At the PBEsol level, In4GaAlP6 (Cm) (+3% uniaxial strain along [100]) shows an a of 18.22 Å, a cell parameter along the b axis of 4.008 Å, a length of lattice vector c of 8.025 Å, a mass per unit volume of 4.321 g/cm³, a mean nearest-neighbour distance of 2.464 Å and a smallest first-neighbour distance of phosphorus of 2.395 Å.

According to PBE, orthorhombic FePtSi (Fdd2, No. 43) has an a of 9.481 Å, a cell parameter along the b axis of 9.911 Å and a length of lattice vector c of 7.443 Å.

At the PBE level, cubic Hf3NbC4 (Pm-3m, No. 221) (under 8 GPa pressure) shows an a of 4.557 Å, a mass per unit volume of 11.87 g/cm³, a mean nearest-neighbour distance of 2.278 Å, a smallest first-neighbour distance of niobium of 2.278 Å, a largest Nb–ligand distance in the first coordination shell of 2.278 Å and a relative change in volume ΔV/V_0 of -2.899 %.

At the rev-vdW-DF2 level, monoclinic Mn2Ge2Se3Te (Pm, No. 6) (-0.8% uniaxial strain parallel to [100]) shows an a of 3.956 Å, a cell parameter along the b axis of 3.961 Å, a length of lattice vector c of 11.28 Å, a mass per unit volume of 5.822 g/cm³, a mean nearest-neighbour distance of 2.682 Å and a smallest first-neighbour distance of selenium of 2.627 Å.

At the PBE+U level, monoclinic SmPb2VO6 (C2/c, No. 15) shows an a of 10.19 Å, a cell parameter along the b axis of 5.715 Å, a length of lattice vector c of 10.32 Å and a ∠(a, c) of the conventional cell of 107.8 deg.

According to PBEsol, monoclinic Li4SiGeO6 (Cm, No. 8) (-2.4% uniaxial strain parallel to [001]) has an a of 5.465 Å, a cell parameter along the b axis of 9.567 Å, a length of lattice vector c of 4.645 Å, a mass per unit volume of 3.070 g/cm³, a mean nearest-neighbour distance of 1.757 Å and a smallest first-neighbour distance of silicon of 1.608 Å.

At the LDA level, trigonal Cd3SeTe2 (P3m1, No. 156) (-1.2% uniaxial strain parallel to [0001]) shows an a of 4.469 Å, a length of lattice vector c of 10.75 Å, a mass per unit volume of 5.995 g/cm³, a mean nearest-neighbour distance of 2.690 Å, a smallest first-neighbour distance of selenium of 2.603 Å and a largest Se–ligand distance in the first coordination shell of 2.671 Å.

According to PBE, hexagonal ScAgO3 (P63cm, No. 185) (under 4 GPa pressure) has an a of 6.134 Å, a length of lattice vector c of 11.31 Å, a mass per unit volume of 5.429 g/cm³, a mean nearest-neighbour distance of 2.049 Å, a smallest first-neighbour distance of scandium of 2.084 Å and a largest Sc–ligand distance in the first coordination shell of 2.374 Å.

According to PBE+D3(BJ), hexagonal WPCl (P-6m2, No. 187) (under 2 GPa pressure) has an a of 2.992 Å, a length of lattice vector c of 12.69 Å, a mass per unit volume of 8.448 g/cm³, a mean nearest-neighbour distance of 2.495 Å, a smallest first-neighbour distance of phosphorus of 2.476 Å and a largest P–ligand distance in the first coordination shell of 2.476 Å.

At the PBEsol level, rhombohedral Ga4NPSb2 (R3m, No. 160) shows an a of 3.927 Å, a length of lattice vector c of 39.21 Å, a mass per unit volume of 5.397 g/cm³ and a mean nearest-neighbour distance of 2.318 Å.

According to PBE, cubic Pd2Ni5Au3B2 (F-43m, No. 216) has an a of 10.68 Å.

According to PBEsol, rhombohedral Nb2Si3C5 (R3m, No. 160) (-2% uniaxial strain parallel to [0001]) has an a of 3.186 Å, a length of lattice vector c of 39.80 Å, a mass per unit volume of 4.699 g/cm³, a mean nearest-neighbour distance of 1.928 Å, a smallest first-neighbour distance of carbon of 1.888 Å and a largest C–ligand distance in the first coordination shell of 2.128 Å.

At the r2SCAN+rVV10 level, rhombohedral GeSb2S4 (R3m, No. 160) (+1% uniaxial strain parallel to [0001]) shows an a of 3.830 Å, a length of lattice vector c of 38.78 Å, a mass per unit volume of 4.493 g/cm³, a mean nearest-neighbour distance of 2.640 Å, a smallest first-neighbour distance of antimony of 2.641 Å and a largest Sb–ligand distance in the first coordination shell of 2.897 Å.

According to r2SCAN, tetragonal PbAl2ZrO6 (I-42m, No. 121) (under 10 GPa pressure) has an a of 5.135 Å, a length of lattice vector c of 7.505 Å, a mass per unit volume of 7.525 g/cm³, a mean nearest-neighbour distance of 1.969 Å, a smallest first-neighbour distance of zirconium of 2.118 Å and a largest Zr–ligand distance in the first coordination shell of 2.118 Å.

At the PBEsol level, tetragonal Pb2CdSn3Te6 (P4/mmm, No. 123) (-1% uniaxial strain parallel to [110]) shows an a of 4.428 Å, a length of lattice vector c of 18.82 Å, a mass per unit volume of 7.417 g/cm³, a mean nearest-neighbour distance of 3.073 Å, a smallest first-neighbour distance of tin of 3.072 Å and a largest Sn–ligand distance in the first coordination shell of 3.180 Å.

At the LDA level, orthorhombic ordered W0.25Mo0.75N (Imm2, No. 44) (-3.6% uniaxial strain parallel to [001]) shows an a of 2.860 Å, a cell parameter along the b axis of 11.40 Å, a length of lattice vector c of 4.734 Å, a mass per unit volume of 11.35 g/cm³, a mean nearest-neighbour distance of 2.128 Å and a smallest first-neighbour distance of molybdenum of 2.125 Å.

At the PBEsol level, GaBNSb (R3m) (at 3 GPa) shows an a of 3.433 Å, a length of lattice vector c of 17.20 Å, a mass per unit volume of 6.137 g/cm³, a mean nearest-neighbour distance of 1.838 Å, a smallest first-neighbour distance of nitrogen of 1.538 Å and a largest N–ligand distance in the first coordination shell of 1.538 Å.

Measurements on CuMnO2 (P-1) find a = 5.575, b = 2.88, c = 5.893 Å (triclinic distorted delafossite, C-1 setting, 2 K, neutron powder diffraction, on the paper's own axes). Measurements on CuMnO2 (crednerite, C2/m) find a density of 5.34 g/cm³. According to PBEsol, triclinic CuMnO2 (P-1, No. 2) has an a of 2.845 Å, a cell parameter along the b axis of 3.084 Å, a length of lattice vector c of 5.867 Å, a mass per unit volume of 5.595 g/cm³, a mean nearest-neighbour distance of 1.845 Å and a smallest first-neighbour distance of copper of 1.824 Å.

According to PBE, rhombohedral Ta3Mo3ZnGe (R3, No. 146) (+0.8% uniaxial strain parallel to [0001]) has an a of 7.144 Å, a length of lattice vector c of 8.828 Å, a mass per unit volume of 12.37 g/cm³, a mean nearest-neighbour distance of 2.588 Å, a smallest first-neighbour distance of molybdenum of 2.513 Å and a largest Mo–ligand distance in the first coordination shell of 3.116 Å.

At the PBEsol level, tetragonal ThCo2Sn2 (P4/nmm, No. 129) (FM spin arrangement) shows an a of 4.388 Å, a length of lattice vector c of 9.885 Å, a mass per unit volume of 10.25 g/cm³ and a mean nearest-neighbour distance of 2.625 Å.

At the PBE level, trigonal Ag9InSnBi (P3m1, No. 156) ((0001)-plane biaxial strain: +1%) shows an a of 6.141 Å, a length of lattice vector c of 7.370 Å, a mass per unit volume of 9.750 g/cm³, a mean nearest-neighbour distance of 2.983 Å, a smallest first-neighbour distance of tin of 2.988 Å and a largest Sn–ligand distance in the first coordination shell of 3.072 Å.

At the PBEsol level, InGaP2 (P3m1) (-1% uniaxial strain along [0001]) shows an a of 3.993 Å, a length of lattice vector c of 6.523 Å, a mass per unit volume of 4.544 g/cm³, a mean nearest-neighbour distance of 2.398 Å, a smallest first-neighbour distance of indium of 2.487 Å and a largest In–ligand distance in the first coordination shell of 2.529 Å.

In the lab, H2ZnSO5 (C2/c) shows a density of 3.28 g/cm³ (288 K). According to r2SCAN, triclinic H2ZnSO5 (P-1, No. 2) has an a of 5.092 Å, a cell parameter along the b axis of 5.133 Å, a length of lattice vector c of 7.488 Å, a mass per unit volume of 3.407 g/cm³, a mean nearest-neighbour distance of 1.375 Å and a smallest first-neighbour distance of zinc of 2.039 Å.

At the LDA level, trigonal GaAlAsSb (P3m1, No. 156) shows an a of 4.116 Å, a length of lattice vector c of 6.789 Å, a mass per unit volume of 4.891 g/cm³, a mean nearest-neighbour distance of 2.483 Å, a smallest first-neighbour distance of gallium of 2.440 Å and a largest Ga–ligand distance in the first coordination shell of 2.566 Å.